Computed values

L10 CoPt (P4/mmm) (+1% uniaxial strain along [001]) was studied in DFT (r2SCAN), where its net spin moment equals 1.22 μ_B/atom. As measured, unstrained CoPt (P4/mmm) has a net moment of 1.2 μB/atom.

tetragonal Ca2Cr2O5 (P4/mmm) was studied in hybrid DFT (HSE06) (remark: not the ground state), where its net spin moment equals 0.67 μ_B/atom.

Within hybrid DFT (HSE06), tetragonal LaNi2S4 (I41/a) (collinear AFM, moments changing sign from one (110) plane to the next) is found to have a net spin moment of 0.00 μ_B/atom.

Within SOGGA, MnAlGe (Pmmn) (spins up-up-down-down) is found to have a net spin moment of 0.00 μ_B/atom. Experiment gives MnAlGe (Cu2Sb type, P4/nmm) a saturation moment per atom of 0.567 μB (spontaneous moment).

Within DFT (LDA), hexagonal Mn3Ge (P63/mmc) is found to have a net spin moment of 1.59 μ_B/atom. In experiments on Mn3Ge (D0_22, I4/mmm), the saturation moment per atom is 0.23 μB (298 K, composition Mn3.4Ge).

Within TM, monoclinic Fe3PtNi4 (C2/m) (ε_biax = -4.5% in the (010) plane, all other strains zero) is found to have a net spin moment of 1.38 μ_B/atom.

Within DFT-PBEsol, K2MnCl4Br2 (I4/mmm) (+1.2% uniaxial strain along [001]) is found to have a net spin moment of 0.33 μ_B/atom.

CoNiZnO4 (Imma) (on the lattice of CoPdZnO4) was studied in hybrid DFT (HSE06), where its net spin moment equals 0.14 μ_B/atom.

orthorhombic CrPd2 (Fmmm) was studied in DFT-PBEsol, where its net spin moment equals 0.00 μ_B/atom.

Within DFT (r2SCAN), orthorhombic SrNiO2 (Cmcm) (constrained to the SrZnO2 lattice) is found to have a net spin moment of 0.50 μ_B/atom.

rhombohedral NaNdO2 (R-3m) (at 3 gigapascals) was studied in PBEsol+SOC, where its net spin moment equals 0.74 μ_B/atom.

Within DFT (r2SCAN), tetragonal CoMgGe (P4/nmm) (constrained to the CoGaGe lattice) is found to have a net spin moment of 0.18 μ_B/atom.